Within WC, the neutral lutetium vacancy (7-fold site) in LuAlO<sub>3</sub> [Cm, no. 8] (30-atom cell) is found to have a cell spin magnetic moment of 3 μB and a maximum local spin moment of 0.353 μB.

Bi substituting for Se (site 1 of 2) in WSeS [P-1] (1 in 8) was studied in rev-vdW-DF2 (remark: doubtful: it includes the strain energy of another functional's geometry), where its substitution energy E<sub>sub</sub> equals 2.37 eV.

Within MACE-MPA-0 (machine-learned potential), the neutral cobalt vacancy (site 1 of 3) in CoNiAl<sub>2</sub> [Imm2, no. 44] (24-atom cell, from the pure elements) is found to have a formation energy of 0.96 eV.

ZrTa5C6 [P-3m1] was studied in PET-MAD-S 1.6 (machine-learned potential), where its bulk modulus B<sub>0</sub> equals 250 GPa.

In<sub>5</sub>P<sub>4</sub>Sb [I-4m2, no. 119] was studied in B3LYP, where its theoretical largest energy gap near the Fermi level equals 1.012 eV and its theoretical occupied-unoccupied gap equals 1.012 eV.

Within GGA-PBEsol, the neutral niobium vacancy in Ti<sub>2</sub>NbN<sub>3</sub> [Immm, no. 71] (30-atom cell, from the pure elements) (remark: doubtful: it includes the strain energy of another functional's geometry) is found to have a formation energy of 2.18 eV.

A neutral native oxygen interstitial in Hf<sub>2</sub>ZrTiO<sub>8</sub> [P-42m, no. 111] (24-atom cell) was studied in GGA-PBEsol, where its maximum atomic displacement in the host lattice equals 0.651 Å.

Within GGA-PBE, a fluorine substitutional on nitrogen (next to 6 W) in W<sub>3</sub>MoN<sub>4</sub> [P-6m2, no. 187] (1 in 12) is found to have a substitution energy E<sub>sub</sub> of 0.95 eV.

Within LDA, a neutral bismuth-on-sulfur antisite in CuBiSCl<sub>2</sub> [Cmcm, no. 63] (30-atom cell, from the pure elements) is found to have a formation energy of 2.13 eV.

A (111)-oriented surface of CaF2-type PtAl<sub>2</sub> (10.2 Å film) was studied in PW91 (remark: doubtful), where its DOS within ~0.2 eV of E<sub>F</sub> equals 0.400 states/eV per atom.

Ti<sub>2</sub>Mo<sub>2</sub>CN<sub>3</sub> [Imm2, no. 44] was studied in LDA, where its DOS within ~0.2 eV of E<sub>F</sub> equals 0.359 states/eV per atom.

Within HSE06@PBE, MgZn<sub>3</sub>O<sub>4</sub> [P-43m, no. 215] is found to have a theoretical largest energy gap near the Fermi level of 2.985 eV and a theoretical occupied-unoccupied gap of 2.985 eV. When MgZn3O4 (alloy, P63mc) is measured, the band gap is 3.83 eV (film, optical absorption).

A (0001)-oriented surface of alpha-quartz SiO<sub>2</sub> (9.2 Å film) was studied in GGA-PBE, where its VBM depth below vacuum equals 8.38 eV. In the lab, SiO2 (amorphous) shows an ionisation energy of 9.4 eV.

A (110)-oriented surface of 3C-GaP (15.4 Å film) was studied in GGA-PBEsol, where its surface energy γ equals 0.88 J m⁻². Measurements on it find a surface energy of 1.5 J/m² (single crystal, (110) face, indentation bend fracture).

α-GeSe [Pnma, no. 62] was studied in HSE06@PBE, where its theoretical energy gap equals 1.11 eV. Measurements on GeSe (Pnma) find a band gap of 1.08 eV (powder, optical reflectance).

The (100) surface of LaCuOSe [P4/nmm] (6.0 Å film) was studied in GGA-PBEsol, where its mean nearest-neighbour distance equals 2.320 Å, its z<sub>max</sub> − z<sub>min</sub> of the slab's atomic positions equals 4.378 Å and its shortest interatomic distance equals 2.244 Å.

Within PBE+D3(BJ), a (0001)-oriented surface of β-Si<sub>3</sub>N<sub>4</sub> (4.4 Å film) is found to have a surface energy γ of 3.20 J m⁻². Experimentally, Si3N4 (phase not stated) has a mean surface energy of 1.8 J/m² (clean powder surface).

A (110)-oriented surface of coloradoite (HgTe) (14.1 Å film) was studied in HSE, where its EA equals 4.58 eV. When HgTe (F-43m) is measured, the electron affinity is 5.5 eV.

Within GGA-PBE, the (11-20) surface of rhombohedral Al4C3 [R-3m] (6.7 Å film) is found to have a mean nearest-neighbour distance of 1.960 Å, a z<sub>max</sub> − z<sub>min</sub> of the slab's atomic positions of 5.184 Å and a shortest interatomic distance of 1.930 Å.

alpha-ZrNI was studied in PBE+D3(BJ), where its electron effective mass equals 0.41 m_e.

The neutral titanium vacancy (site 2 of 2) in ZrTi<sub>3</sub>O<sub>8</sub> [C222, no. 21] (36-atom cell) was studied in HSE, where its theoretical largest energy gap near the Fermi level equals 2.212 eV, its theoretical occupied-unoccupied gap equals 0.343 eV and its maximum local spin moment equals 1.122 μB.

Within optB88-vdW, a (100) thin film of InBi (about 7 Å thick, with Sb for the outermost Bi) is found to have a vacuum work function of 4.34 eV.

A (110)-oriented surface of chalcopyrite CuAlS<sub>2</sub> [I-42d, no. 122] (5.7 Å film) was studied in GGA-PBEsol (remark: doubtful: it includes the strain energy of another functional's geometry), where its surface energy γ equals 0.57 J m⁻².

Within PET-OMAD-S (machine-learned potential), a (11-20)-oriented surface of TaNb<sub>2</sub>HfC<sub>3</sub> [R3m, no. 160] (7.9 Å film) is found to have a surface energy γ of 3.12 J m⁻².